Computed values

1. InVCSn [P3m1], at 2 GPa: PBE a 3.413 Å, c-axis lattice parameter 7.651 Å, density 6.380 g cm⁻³, mean nearest-neighbour distance 2.148 Å, minimum first-shell distance around Sn 2.865 Å, maximum distance from Sn to its first-shell neighbors 2.865 Å
2. HfNbTi₂O₈ [Pmmm]: r²SCAN a 3.050 Å, unit-cell parameter b 6.651 Å, c-axis lattice parameter 6.681 Å, density 6.067 g cm⁻³, mean nearest-neighbour distance 1.992 Å, minimum first-shell distance around O 1.969 Å
3. W₂MoO₉ [P3̄m1]: PBE a 5.416 Å, c-axis lattice parameter 6.632 Å, density 5.990 g cm⁻³, mean nearest-neighbour distance 1.913 Å
4. PbSi4C3Ge2 [R3m]: rev-vdW-DF2 a 3.171 Å, c-axis lattice parameter 52.78 Å, density 5.428 g cm⁻³, mean nearest-neighbour distance 2.107 Å
5. ZrNb₂Si₂Ge [Cmmm], at 15 GPa: PBE a 3.602 Å, unit-cell parameter b 4.556 Å, c-axis lattice parameter 11.33 Å, density 7.249 g cm⁻³, mean nearest-neighbour distance 2.580 Å, average nearest-neighbor distance at the 12-coordinate Nb site 2.812 Å
6. CuZnF₃ [Cmcm], at 16 GPa: PBE a 3.054 Å, unit-cell parameter b 9.126 Å, c-axis lattice parameter 7.268 Å, density 6.096 g cm⁻³, mean nearest-neighbour distance 2.049 Å, average nearest-neighbor distance at the 6-coordinate Cu site 2.216 Å
7. Ba2TiSnO6 [Fm-3m]: PBEsol a 8.094 Å, density 6.729 g cm⁻³, mean nearest-neighbour distance 2.160 Å, minimum first-shell distance around O 1.971 Å, maximum distance from O to its first-shell neighbors 2.076 Å
8. TlLaMoO5 [P4/nmm], at 3 GPa: PBEsol a 5.735 Å, c-axis lattice parameter 7.718 Å, density 6.793 g cm⁻³, mean nearest-neighbour distance 2.045 Å, average nearest-neighbor distance at the 4-coordinate Tl site 2.873 Å
9. Hf2Ru2AsP [P-6], -2% biaxial strain in the (0001) plane: LDA a 6.247 Å, c-axis lattice parameter 7.826 Å, density 12.53 g cm⁻³, mean nearest-neighbour distance 2.482 Å, minimum first-shell distance around P 2.344 Å, maximum distance from P to its first-shell neighbors 2.702 Å
10. Co₃NiGe₄ [R3], -0.8% biaxial strain in the (0001) plane: PBEsol a 6.426 Å, c-axis lattice parameter 8.014 Å, density 9.142 g cm⁻³, mean nearest-neighbour distance 2.362 Å, minimum first-shell distance around Co 2.354 Å, maximum distance from Co to its first-shell neighbors 2.826 Å
11. HfZr₃CN₃ [Amm2], -2.4% uniaxial strain along [001]: PBEsol a 3.241 Å, unit-cell parameter b 6.495 Å, c-axis lattice parameter 8.917 Å, density 8.956 g cm⁻³, mean nearest-neighbour distance 2.222 Å, minimum first-shell distance around N 2.208 Å
12. LaB₆ [Pm3̄m]: r²SCAN a 4.152 Å, density 4.726 g cm⁻³, mean nearest-neighbour distance 1.859 Å, minimum first-shell distance around La 3.051 Å, maximum distance from La to its first-shell neighbors 3.051 Å [experimental value: a = 4.156 Å (cubic hexaboride, 300 K, neutron powder diffraction), density = 4.7096 g/cm³ (CaB6 type, single crystal)]
13. Na₆AsBi [P6̄m2]: PBE a 5.292 Å, c-axis lattice parameter 9.404 Å, density 3.072 g cm⁻³, mean nearest-neighbour distance 3.032 Å
14. Ge₂CO₂ [I4̄m2], -3% biaxial strain in the (001) plane: PBE+D3(BJ) a 3.037 Å, c-axis lattice parameter 12.95 Å, density 5.261 g cm⁻³, mean nearest-neighbour distance 1.828 Å, minimum first-shell distance around O 1.805 Å, maximum distance from O to its first-shell neighbors 1.805 Å
15. WMoS₄, 2D slab, -1% uniaxial strain along a shortest lattice vector: PBEsol a 3.112 Å, unit-cell parameter b 5.458 Å, mean nearest-neighbour distance 2.390 Å, vertical distance between the top and bottom atoms 3.135 Å, minimum first-shell distance around Mo 2.388 Å, maximum distance from Mo to its first-shell neighbors 2.401 Å
16. Pd₂NiPtGe₄ [Pm], -1.6% biaxial strain in the (001) plane: PBEsol a 5.519 Å, unit-cell parameter b 3.527 Å, c-axis lattice parameter 6.194 Å, density 10.43 g cm⁻³, mean nearest-neighbour distance 2.428 Å, minimum first-shell distance around Pt 2.514 Å
17. Cr2Fe2C [P4/mmm], +1% uniaxial strain along [001]: PBE (remark: doubtful) a 3.676 Å, c-axis lattice parameter 3.873 Å, density 7.224 g cm⁻³, mean nearest-neighbour distance 2.010 Å, minimum first-shell distance around Cr 1.937 Å, maximum distance from Cr to its first-shell neighbors 2.670 Å
18. Sc2MgCdGa2O8 [Pm]: PBEsol a 5.781 Å, unit-cell parameter b 3.305 Å, c-axis lattice parameter 8.847 Å, density 4.971 g cm⁻³, mean nearest-neighbour distance 1.986 Å, conventional unit-cell parameter β 102.5 degrees
19. V₂Te₃ [R3̄], -1% biaxial strain in the (0001) plane: PBE a 6.786 Å, c-axis lattice parameter 18.66 Å, density 6.488 g cm⁻³, mean nearest-neighbour distance 2.751 Å, minimum first-shell distance around V 2.749 Å, maximum distance from V to its first-shell neighbors 3.096 Å
20. CoNiO2 [R-3m], -1.2% biaxial strain in the (11-20) plane: PBE a 2.898 Å, c-axis lattice parameter 14.96 Å, density 6.755 g cm⁻³, mean nearest-neighbour distance 2.075 Å, minimum first-shell distance around Co 2.081 Å, maximum distance from Co to its first-shell neighbors 2.125 Å
21. Be2MnV2O6 [Pnnm]: PBE+U a 4.686 Å, unit-cell parameter b 5.416 Å, c-axis lattice parameter 8.633 Å
22. MgCdZnS₃ [P3m1]: PBE a 4.016 Å, c-axis lattice parameter 9.904 Å, density 3.580 g cm⁻³, mean nearest-neighbour distance 2.430 Å
23. CdZnS₂ [P3m1]: PBE a 4.007 Å, c-axis lattice parameter 6.629 Å, density 4.359 g cm⁻³, mean nearest-neighbour distance 2.411 Å, minimum first-shell distance around Zn 2.350 Å, maximum distance from Zn to its first-shell neighbors 2.422 Å
24. RbKCrF6 [P63mc]: PBE+U a 5.981 Å, c-axis lattice parameter 9.775 Å
25. B₃PAs₂ [Imm2]: r²SCAN a 3.323 Å, unit-cell parameter b 9.968 Å, c-axis lattice parameter 4.701 Å, density 4.547 g cm⁻³, mean nearest-neighbour distance 1.996 Å, minimum first-shell distance around As 2.058 Å
26. GaAl₃O₆ [Cm]: PBE a 12.05 Å, unit-cell parameter b 2.966 Å, c-axis lattice parameter 5.731 Å, density 4.125 g cm⁻³, mean nearest-neighbour distance 1.832 Å, conventional unit-cell parameter β 104.1 degrees
27. ZrHf₂S₄Se₂ [P3m1], +0.5% biaxial strain in the (0001) plane: PBE+D3(BJ) a 3.669 Å, c-axis lattice parameter 17.51 Å, density 5.972 g cm⁻³, mean nearest-neighbour distance 2.578 Å, minimum first-shell distance around Hf 2.541 Å, maximum distance from Hf to its first-shell neighbors 2.674 Å
28. NbPI [P-6m2], +0.5% biaxial strain in the (0001) plane: PBE+D3(BJ) a 3.564 Å, c-axis lattice parameter 11.77 Å, density 6.431 g cm⁻³, mean nearest-neighbour distance 2.657 Å, minimum first-shell distance around Nb 2.497 Å, maximum distance from Nb to its first-shell neighbors 2.817 Å
29. MgSn₃O₄ [P4mm]: rev-vdW-DF2 a 3.870 Å, c-axis lattice parameter 9.575 Å, density 5.147 g cm⁻³, mean nearest-neighbour distance 2.147 Å
30. PdAuSn₂ [P3̄m1], +1.5% uniaxial strain along [0001]: PBE a 4.218 Å, c-axis lattice parameter 5.764 Å, density 10.11 g cm⁻³, mean nearest-neighbour distance 2.809 Å, minimum first-shell distance around Pd 2.787 Å, maximum distance from Pd to its first-shell neighbors 2.882 Å
31. GeSiO₄ [P2₁/c], -0.75% uniaxial strain along [001]: PBEsol a 5.108 Å, unit-cell parameter b 4.335 Å, c-axis lattice parameter 5.079 Å, density 5.308 g cm⁻³, mean nearest-neighbour distance 1.787 Å, minimum first-shell distance around Si 1.762 Å
32. NbMoSe₂Te₂ [P6̄m2], at 4.5 GPa: PBE+D3(BJ) a 3.315 Å, c-axis lattice parameter 13.04 Å, density 8.054 g cm⁻³, mean nearest-neighbour distance 2.649 Å, minimum first-shell distance around Mo 2.528 Å, maximum distance from Mo to its first-shell neighbors 2.528 Å